crystal, symmetry, functional, remark, bulk modulus [GPa], observed
tetragonal Sn2RbCsBr6, "P4/mmm, no. 123", PET-OMat-S (machine-learned potential), -, 19, -
half-Heusler SnAuSc, "F-43m, no. 216", r2SCAN, -, 101, -
delafossite AlAuO2, "R-3m, no. 166", SevenNet-0 (machine-learned potential), -, 178, -
rock salt SnSe, "Fm-3m, no. 225", PBE, -, 48, "SnSe (alpha-SnSe, GeS type, orthorhombic Pnma): bulk modulus = 31.1 GPa (synchrotron powder XRD in DAC)"
AlVO3, Pm-3m, PBEsol, -, 208, -
rhombohedral InYO3, "R32, no. 155", PBEsol, -, 156, -
cubic HfPbO3, "Pm-3m, no. 221", LDA, -, 189, "HfPbO3 (orthorhombic perovskite, Pbam): bulk modulus = 142 GPa"
W, -, PBE, -, 306, bulk modulus = 323 GPa (298 K)
SiO2, I41/amd, rigid-ion Morse (force field), doubtful: it relaxed to a cell whose proportions differ from the given one's by over 8%, 261, SiO2 (amorphous): bulk modulus = 36.9 GPa
cubic HfMn2V, "Fm-3m, no. 225", MACE-MPA-0 (machine-learned potential), -, 183, -
LaPd2Ge3, P6/mmm, PET-OMat-S (machine-learned potential), -, 95, -
tetragonal HfTeF2, "P4/mmm, no. 123", RPBE, -, 73, -